compound	symmetry	case	theory	remark	volume [Å³ per atom]	measured
Ti2YLaO6	P4/mmm, No. 123	at 1.5 GPa	r2SCAN	-	11.8	-
bcc bismuth	-	-	PBEsol	-	29.9	Bi (R-3m): volume = 35.39 Å³/atom (diffraction)
ScTe	P63mc	-	PET-OMAD-S (machine-learned potential)	-	32.4	ScTe (P63/mmc): volume = 24.71 Å³/atom (293 K, diffraction)
VLiO2	R3m, No. 160	-	CHGNet 0.3.0 (machine-learned potential)	doubtful: it relaxed to a cell whose proportions differ from the given one's by over 8%	9.9	-
MnCr2O4 (manganese chromite)	I4_1md, No. 109	-1.5% biaxial strain in the (100) plane	PET-OMat-S (machine-learned potential)	-	11.2	unstrained MnCr2O4 (Fd-3m): volume = 10.72 Å³/atom (diffraction)
PrN (praseodymium nitride)	Fm-3m, No. 225	+0.5% biaxial strain in the (001) plane	r2SCAN	-	16.4	unstrained PrN (Fm-3m): volume = 16.73 Å³/atom (diffraction)
MoW2HfS8	P-6m2, No. 187	-	PBE+D3(BJ)	-	18.2	-
BiSn	I-4m2, No. 119	+2.4% biaxial strain in the (100) plane	PET-OMat-S (machine-learned potential)	-	32.2	-
HfTiSrBaO6	I-4, No. 82	+2% biaxial strain in the (110) plane	PET-MAD-S 1.6 (machine-learned potential)	-	13.6	-
fluorite-type strontium chloride	Fm-3m, No. 225	-	PBE+D3(BJ)	-	28.0	volume = 28.30 Å³/atom (diffraction)
AgLiF2	Cm, No. 8	-	PET-MAD-S 1.6 (machine-learned potential)	-	11.6	-
Nb4Ta3ZrN8	P3m1, No. 156	-	r2SCAN	-	10.8	-